ScIn₃O₆ (space group Cm, No. 8) was studied in DFT-PBEsol, where its volume equals 12.9 Å^3/atom.
In experiments on K2TiCl6 (Fm-3m), the volume is 26.08 Å³/atom (diffraction). Within DFT (LDA), vacancy-ordered double perovskite K2TiCl6 (space group Fm-3m) is found to have a volume of 23.4 Å^3/atom.
TiAl (titanium monoaluminide) (space group P6̄m2, No. 187) was studied in MEAM (force field), where its volume equals 16.8 Å^3/atom.
Within LAK, ordered Ti₀.₅Zr₀.₅O₂ (space group P2₁/c, No. 14) is found to have a volume of 11.9 Å^3/atom.